Calculated properties

crystal & space group & case & functional & remark & result & experiment \\
\hline
GaTi$_{4}$Ge$_{2}$SbO$_{16}$ & Pmma & - & HSE06 & - & computed band gap with spin-orbit coupling 2.95 eV & - \\
Ba$_{6}$Sb(BO$_{3}$)$_{3}$ & I4/mcm & - & HSE06 & - & density 5.29 g/cm³; energy above competing phases 50 meV/atom & - \\
LaBi$_{7}$S$_{16}$ & Cm & spin-paired calculation & vdW-DF-cx & - & formation energy -0.5 eV/atom & - \\
Pd$_{3}$Au$_{8}$In(10$\bar{1}$3) surface & P3m1 & - & r²SCAN & - & surface energy 1.1 J/m2 & - \\
Y$_{2}$Ir & Pnnm & - & r²SCAN & - & volume 26 Å³/atom & - \\
La$_{4}$Ni$_{17}$Ru$_{3}$ & P$\bar{6}$2m & - & r²SCAN & - & density 8.78 g/cm³; energy above competing phases 44 meV/atom; cohesive energy 4.91 eV/atom; states at Fermi level 0.98 per eV per atom & - \\
Ba$_{2}$PdH$_{4}$ & P2$_{1}$/c & - & r²SCAN+rVV10 & - & magnetic moment 0.0 μB/atom & - \\
LaYO$_{2}$ & R$\bar{3}$m & - & PBEsol & - & bulk modulus 102 GPa & - \\
Sc18Hf4Zn41 & P1 & - & r²SCAN & - & density 6.46 g/cm³; energy above competing phases 25 meV/atom; cohesive energy 2.87 eV/atom; states at Fermi level 0.54 per eV per atom & - \\
wurtzite-derived BeCN$_{2}$ & - & - & a calculation of effective masses (r²SCAN on HSE06's structure, without spin-orbit coupling) & - & holes' distance to the next band at their edge 0.27 eV & - \\
Rb2CdZnH2Te2 & P21/m & carriers: holes & HSE06 & - & hole mass in HSE06, in the lightest direction 0.27 mₑ; assured density-of-states mass of the holes in HSE06 2.45 mₑ; complexity factor of the holes in HSE06 6.5; assured complexity factor of the holes in HSE06 5.6; least vertical distance from the holes' band to the next, near its edge, in HSE06 0.10 eV & - \\
BaSc$_{8}$Zr$_{31}$ & P$\bar{6}$m2 & - & r²SCAN & - & volume 24 Å³/atom & - \\
ThZrBe$_{2}$Si$_{2}$ & P$\bar{3}$m1 & - & r²SCAN & - & volume 17 Å³/atom & - \\
Mn$_{3}$Fe$_{2}$Ge$_{2}$Si & Cm & - & r²SCAN & - & magnetic moment 0.0 μB/atom & - \\
Ca3Mo2O7 & Cmc21 & (100) surface & r²SCAN & - & adsorption energy of whole H2 in r2SCAN -0.13 eV & - \\
K$_{4}$O(SO$_{4}$) & Cmc2$_{1}$ & - & r²SCAN+rVV10 & - & volume 19 Å³/atom & - \\
Sc$_{5}$ZrN$_{4}$(10$\bar{1}$2) surface & P$\bar{3}$m1 & - & r²SCAN+rVV10 & - & work function 3.0 eV & - \\
Rb$_{2}$GdScO$_{4}$ & Pbcn & - & r²SCAN+rVV10 & - & shear modulus 54 GPa; Young's modulus 137 GPa & - \\
Mn$_{5}$Ti(PO$_{4}$)$_{6}$ & P1 & - & r²SCAN+U & - & shear modulus 55 GPa; Young's modulus 144 GPa & - \\
NbPd3 & Pmmn & (012) surface & r²SCAN & - & surface energy 2.1 J/m2 & - \\
CsPrRu$_{4}$SiAs$_{3}$ & P4mm & - & r²SCAN & 4f moments left out & magnetic moment 0.0 μB/atom & - \\
VNiB3 & Cmcm & - & PBEsol & - & magnetic moment 0.0 μB/atom & - \\
Ca2MgSi2 & P4/mbm & - & r²SCAN & - & magnetic moment 0.1 μB/atom & - \\
rocksalt GeS & - & - & r²SCAN & - & volume 20 Å³/atom & GeS (Pnma): volume 20.48 Å³/atom (diffraction) \\
CsCl-type AuCd(110) surface & - & - & RPBE & - & adsorption energy of O by RPBE 1.61 eV; adsorption energy of OOH by RPBE 3.92 eV; adsorption energy of O less that of OOH by RPBE -2.32 eV & - \\
AlTi$_{6}$O$_{3}$ & P6$_{3}$/mmc & - & PBEsol & - & computed band gap 0.0 eV & - \\
Sr2CdS3 & Pnma & - & r²SCAN+rVV10 & - & volume 25 Å³/atom & - \\
HgCdGeS$_{4}$ & I$\bar{4}$ & - & DD-RSH-CAM & - & computed band gap by DD-RSH-CAM 3.23 eV & - \\
Rb3VSe4 & Pnma & (101) surface & r²SCAN+rVV10 & - & surface energy 0.3 J/m2 & - \\
CeThO$_{4}$ & P$\bar{3}$m1 & - & HSE06 & - & computed least direct gap 2.78 eV & - \\
AgPt$_{2}$Se$_{4}$ & P2/m & - & r²SCAN & - & volume 22 Å³/atom & - \\
RbReO$_{4}$ & Pbcn & - & r²SCAN+rVV10 & - & magnetic moment 0.0 μB/atom & - \\